DFT results

CrNiNa2F7 (space group Imma, no. 74) by r2SCAN → lattice constant a 7.140 Å, unit-cell parameter b 10.20 Å, c lattice constant 7.380 Å, ρ 3.580 g/cm³, mean nearest-neighbor separation 1.994 Å, minimum first-shell distance around Cr 1.909 Å [experiment: a = 7.183, b = 10.224, c = 7.414 Å (powder, on the paper's own axes)]
AlSc6N7 (space group I4/mmm, no. 139), at 4.5 GPa by r2SCAN → lattice constant a 3.141 Å, c lattice constant 30.84 Å, ρ 4.309 g/cm³, mean nearest-neighbor separation 2.155 Å, minimum first-shell distance around Sc 2.090 Å, maximum distance from Sc to its first-shell neighbors 2.291 Å
Pt (platinum) (space group Fm-3m, no. 225) by r2SCAN → lattice constant a 3.944 Å, ρ 21.12 g/cm³, mean nearest-neighbor separation 2.789 Å, minimum first-shell distance around Pt 2.789 Å, maximum distance from Pt to its first-shell neighbors 2.789 Å [experiment: a = 3.92 Å (cubic), density 21.5 g/cm³ (native platinum)]
TiSc2N3 (space group Cmmm, no. 65) by r2SCAN → lattice constant a 4.409 Å, unit-cell parameter b 13.19 Å, c lattice constant 4.395 Å, ρ 4.671 g/cm³, mean nearest-neighbor separation 2.168 Å
Al6PdCo5 (space group Cmmm, no. 65), +1% uniaxial strain along [010] by PBEsol → lattice constant a 4.055 Å, unit-cell parameter b 12.24 Å, c lattice constant 5.704 Å, ρ 6.602 g/cm³, mean nearest-neighbor separation 2.449 Å, minimum first-shell distance around Al 2.434 Å
Ti6CuCo5 (space group Cmmm, no. 65), +2% biaxial strain in the (100) plane by PBEsol → lattice constant a 4.075 Å, unit-cell parameter b 12.76 Å, c lattice constant 6.057 Å, ρ 6.808 g/cm³, mean nearest-neighbor separation 2.535 Å, minimum first-shell distance around Ti 2.519 Å
C4Cl4S3 (space group P-1), +1.5% biaxial strain in the (001) plane by HSE06+D3 → lattice constant a 7.992 Å, unit-cell parameter b 8.186 Å, c lattice constant 8.762 Å, ρ 1.865 g/cm³, mean nearest-neighbor separation 1.645 Å, minimum first-shell distance around Cl 1.682 Å
Na2CrO4 (sodium chromate(VI)) (space group R-3, no. 148), -0.5% biaxial strain in the (0001) plane by r2SCAN → lattice constant a 14.71 Å, c lattice constant 9.962 Å, ρ 2.593 g/cm³, mean nearest-neighbor separation 1.824 Å, minimum first-shell distance around O 1.636 Å, maximum distance from O to its first-shell neighbors 1.650 Å [experiment: unstrained Na2CrO4 (Cmcm): density 2.72 g/cm³]
SrLa2SnO6 (space group R3), +2% biaxial strain in the (0001) plane by HSE06 → lattice constant a 6.107 Å, c lattice constant 14.90 Å, ρ 6.005 g/cm³, mean nearest-neighbor separation 2.197 Å, minimum first-shell distance around La 2.351 Å, maximum distance from La to its first-shell neighbors 2.656 Å
NiPdPt2Co2 (space group P4mm, no. 99) by PBEsol → lattice constant a 2.659 Å, c lattice constant 10.88 Å, ρ 14.54 g/cm³, mean nearest-neighbor separation 2.601 Å, minimum first-shell distance around Pd 2.591 Å, maximum distance from Pd to its first-shell neighbors 2.659 Å
Pt3V2S4Se6 (space group P3m1, no. 156), +1.5% biaxial strain in the (0001) plane by r2SCAN+D3(BJ) → lattice constant a 3.637 Å, c lattice constant 26.26 Å, ρ 7.117 g/cm³, mean nearest-neighbor separation 2.464 Å, minimum first-shell distance around Pt 2.418 Å, maximum distance from Pt to its first-shell neighbors 2.496 Å
NiCo2Fe5 (space group Cmm2, no. 35), +2% uniaxial strain along [100] by PBEsol → lattice constant a 2.866 Å, unit-cell parameter b 3.892 Å, c lattice constant 15.61 Å, ρ 8.693 g/cm³, mean nearest-neighbor separation 2.410 Å, minimum first-shell distance around Fe 2.408 Å
In3GaTe2Se2 (space group R3m) by HSE06+D3 → lattice constant a 4.112 Å, c lattice constant 52.41 Å, ρ 5.369 g/cm³, mean nearest-neighbor separation 2.698 Å, minimum first-shell distance around Ga 2.577 Å, maximum distance from Ga to its first-shell neighbors 2.635 Å
IrUSi (space group Pnma, no. 62), +0.5% biaxial strain in the (001) plane by PBEsol → lattice constant a 6.645 Å, unit-cell parameter b 4.246 Å, c lattice constant 7.395 Å, ρ 14.59 g/cm³, mean nearest-neighbor separation 2.588 Å, minimum first-shell distance around U 2.804 Å
Mo4GaGeC2 (space group P-6m2), -1.5% uniaxial strain along [0001] by r2SCAN → lattice constant a 3.128 Å, c lattice constant 12.54 Å, ρ 8.599 g/cm³, mean nearest-neighbor separation 2.268 Å, minimum first-shell distance around Ge 2.670 Å, maximum distance from Ge to its first-shell neighbors 2.670 Å
RuNiIr6 (space group Cmmm, no. 65), +1.2% biaxial strain in the (001) plane by r2SCAN → lattice constant a 5.453 Å, unit-cell parameter b 7.707 Å, c lattice constant 5.343 Å, ρ 19.42 g/cm³, mean nearest-neighbor separation 2.665 Å, minimum first-shell distance around Ru 2.671 Å
Ag3TeO3F3 (space group R3, no. 146) by r2SCAN → lattice constant a 5.959 Å, ρ 6.521 g/cm³, mean nearest-neighbor separation 2.060 Å
MoNbTi2S8 (space group Pmm2, no. 25), +2% uniaxial strain along [100] by r2SCAN+rVV10 → lattice constant a 3.365 Å, unit-cell parameter b 12.11 Å, c lattice constant 5.686 Å, ρ 3.878 g/cm³, mean nearest-neighbor separation 2.428 Å, minimum first-shell distance around S 2.413 Å
Y8ON (space group C2, no. 5), +3% biaxial strain in the (010) plane by r2SCAN → lattice constant a 12.07 Å, unit-cell parameter b 5.168 Å, c lattice constant 10.85 Å, ρ 4.075 g/cm³, mean nearest-neighbor separation 2.199 Å, minimum first-shell distance around N 2.199 Å
Ni5Co4Fe3 (space group Pmm2, no. 25), +0.5% biaxial strain in the (001) plane by PBEsol → lattice constant a 3.502 Å, unit-cell parameter b 3.503 Å, c lattice constant 10.37 Å, ρ 9.093 g/cm³, mean nearest-neighbor separation 2.449 Å, minimum first-shell distance around Fe 2.441 Å
C14H24Ge2 (space group C2/m, no. 12), at 4 GPa by HSE06+D3 → lattice constant a 13.03 Å, unit-cell parameter b 9.992 Å, c lattice constant 5.284 Å, ρ 1.716 g/cm³, mean nearest-neighbor separation 1.131 Å, minimum first-shell distance around H 1.077 Å
C12H9NOS2 (space group P21/c, no. 14), at 1 GPa by r2SCAN+D3(BJ) → lattice constant a 6.737 Å, unit-cell parameter b 6.902 Å, c lattice constant 21.55 Å, ρ 1.641 g/cm³, mean nearest-neighbor separation 1.203 Å, minimum first-shell distance around H 1.074 Å
Ni4Pt4Fe5 (space group I4/m, no. 87) by PBEsol → lattice constant a 9.438 Å, c lattice constant 3.615 Å, ρ 13.35 g/cm³, mean nearest-neighbor separation 2.528 Å, minimum first-shell distance around Pt 2.533 Å, maximum distance from Pt to its first-shell neighbors 2.732 Å
Ga2InAu2 (space group P63/mmc, no. 194), +1% uniaxial strain along [0001] by r2SCAN → lattice constant a 4.204 Å, c lattice constant 13.21 Å, ρ 10.64 g/cm³, mean nearest-neighbor separation 2.669 Å, minimum first-shell distance around Au 2.624 Å, maximum distance from Au to its first-shell neighbors 2.971 Å [experiment: unstrained Ga2InAu2 (P63/mmc): a = 4.21, c = 12.986 Å (single crystal, 293 K, single-crystal X-ray diffraction)]
Sc2In3AlN6 (space group P3m1), +2.4% biaxial strain in the (0001) plane by HSE06 → lattice constant a 3.262 Å, c lattice constant 15.42 Å, ρ 6.372 g/cm³, mean nearest-neighbor separation 2.259 Å, minimum first-shell distance around Al 2.177 Å, maximum distance from Al to its first-shell neighbors 2.178 Å
ordered Zr0.5Ti0.5FeIrGa (space group P-4m2, no. 115), P-4m2 order with 67% unlike pairs by r2SCAN → lattice constant a 4.211 Å, c lattice constant 6.327 Å, ρ 11.46 g/cm³, mean nearest-neighbor separation 2.610 Å
ZnV8 (space group I4/mmm, no. 139) by r2SCAN → lattice constant a 8.834 Å, c lattice constant 3.086 Å, ρ 6.521 g/cm³, mean nearest-neighbor separation 2.561 Å, minimum first-shell distance around Zn 2.631 Å, maximum distance from Zn to its first-shell neighbors 3.086 Å
CoFe9Mn2 (space group P-6m2, no. 187), -3% uniaxial strain along [0001] by PBEsol → lattice constant a 2.450 Å, c lattice constant 22.46 Å, ρ 9.549 g/cm³, mean nearest-neighbor separation 2.339 Å, minimum first-shell distance around Mn 2.348 Å, maximum distance from Mn to its first-shell neighbors 2.450 Å
HfNbS4 (space group P-3m1), +1.6% uniaxial strain along [1-100] by r2SCAN+rVV10 → lattice constant a 3.549 Å, c lattice constant 23.46 Å, ρ 5.235 g/cm³, mean nearest-neighbor separation 2.510 Å, minimum first-shell distance around Hf 2.516 Å, maximum distance from Hf to its first-shell neighbors 2.529 Å
MoLiPO (space group Pmma, no. 51), -1.2% biaxial strain in the (100) plane by r2SCAN → lattice constant a 5.889 Å, unit-cell parameter b 3.068 Å, c lattice constant 6.208 Å, ρ 4.437 g/cm³, mean nearest-neighbor separation 2.048 Å, minimum first-shell distance around P 2.502 Å
ZrCaSiGeO7 (space group P1, no. 1) by HSE06 → lattice constant a 4.787 Å, unit-cell parameter b 5.594 Å, c lattice constant 5.590 Å, ρ 4.000 g/cm³, mean nearest-neighbor separation 1.764 Å, minimum first-shell distance around Ca 2.277 Å
anti-CdCl2-type yttrium hypocarbide by r2SCAN → lattice constant a 3.620 Å, c lattice constant 18.36 Å, ρ 4.537 g/cm³, mean nearest-neighbor separation 2.487 Å, minimum first-shell distance around Y 2.487 Å, maximum distance from Y to its first-shell neighbors 2.487 Å [experiment: a = 3.616, c = 17.965 Å]